{"compound": "rhombohedral AlInPSb", "space_group": "R3m", "system": "3 GPa", "method": "DFT (PBEsol)", "remark": "doubtful: the gap is so narrow that the bands may be inverted", "average electron effective mass [m_e]": 0.07}
{"compound": "rhombohedral In2PSb", "space_group": "R3m", "method": "PBEsol+D3(BJ)", "remark": "doubtful: it includes the strain energy of another functional's geometry", "ΔHf [eV atom⁻¹]": 0.0}
{"compound": "trigonal Al3AsP2", "space_group": "P3m1", "method": "PET-MAD-S 1.6 (machine-learned potential)", "elastic stiffness constant C44 [GPa]": 39.37}
{"compound": "monoclinic Al6Co2CuNi3", "space_group": "Cm", "method": "EAM (force field)", "atomic volume [Å³/atom]": 13}
{"compound": "monoclinic CoNi3Si8", "space_group": "C2/m", "system": "+1% strain along [010], no Poisson relaxation", "method": "DFT (PBEsol)", "computed Eg [eV]": 0.0}
{"compound": "monoclinic HfO8Ti3", "space_group": "Cm", "system": "(001)-plane biaxial strain: +2.4%", "method": "DFT (PBEsol)", "average electron effective mass [m_e]": 0.73}
{"compound": "monoclinic Al3As2Sb", "space_group": "Cm", "method": "PET-OMAD-S (machine-learned potential)", "Hill shear modulus [GPa]": 33.00, "Hill-averaged Young's modulus [GPa]": 83.69}
{"compound": "γ-tellurium dioxide", "system": "(001)-plane biaxial strain: +1.5%", "method": "DFT (PBE)", "distance from oxygen to the furthest atom in its first coordination sphere [Å]": 2.105, "out-of-plane strain ε⊥ for the (001) orientation [%]": -0.693}
{"compound": "monoclinic CdPb5Te6", "space_group": "C2/m", "method": "PET-MAD-S 1.6 (machine-learned potential)", "atomic volume [Å³/atom]": 34}
{"compound": "cubic CrN4Ti3", "space_group": "Pm-3m", "method": "DFT (PBEsol)", "ΔHf [eV atom⁻¹]": -1.6}
{"compound": "orthorhombic Al4GdNi", "space_group": "Cmcm", "method": "PBE+U", "unit-cell edge length a [Å]": 4.081, "b-axis lattice constant [Å]": 15.52, "unit-cell parameter c [Å]": 6.635, "experimental value": "a = 4.086, b = 15.52, c = 6.612 Å (single crystal, 293 K, single-crystal X-ray diffraction, on the paper's own axes)"}
{"compound": "Sn3GeSe4", "space_group": "I4/mmm", "method": "MACE-MPA-0 (machine-learned potential)", "atomic volume [Å³/atom]": 26}
{"compound": "InGaAl2N4", "space_group": "Pm", "method": "GLLB-SC", "computed Eg [eV]": 3.1}
{"compound": "rhombohedral Al5As4Sb", "space_group": "R3m", "method": "DFT (PBEsol)", "hole effective mass mh* harmonically averaged over directions [m_e]": 0.267}
{"compound": "trigonal AuCu2Ni6Sn3", "space_group": "P-3m1", "system": "(0001)-plane biaxial strain: +2%", "method": "DFT (PBEsol)", "atomic volume [Å³/atom]": 14}
{"compound": "rhombohedral O3TiV", "space_group": "R3c", "system": "in the unit cell of TiAlO3", "method": "DFT-LDA", "magnetization M [Bohr magnetons per atom]": 0.2}